Formula	Symmetry	Theory	Cell volume per atom [Å³/atom]	measured
MgZnO2	Cmmm	PBE	12.8	-
hcp Mg	P6_3/mmc	PBE	22.9	volume = 23.24 Å³/atom (diffraction)
bcc Ta	-	PBE	18.3	volume = 18.06 Å³/atom (diffraction)
YInScAlN4	Cm	PBEsol	14.3	-
naquite (FeSi)	-	MACE-MPA-0 (machine-learned potential)	10.7	-
La2O2Se	P-3m1	SevenNet-0+D3(BJ) (machine-learned potential)	20.3	volume = 20.44 Å³/atom (diffraction)
GeO2	P63/mmc	PBEsol	21.5	GeO2 (P42/mnm): volume = 9.26 Å³/atom (diffraction)
Pb2SSe	R-3m	PBEsol	27.0	-
Hf3S5Se	Cm	PBE+D3(BJ)	22.2	-
Co2Ni3Cu	Cm	PBE	11.1	-
HgCdSTe	R3m	PET-MAD-S 1.6+D3(BJ) (machine-learned potential)	29.8	-
CuGaTe2	R-3m	PET-OMat-S (machine-learned potential)	23.0	-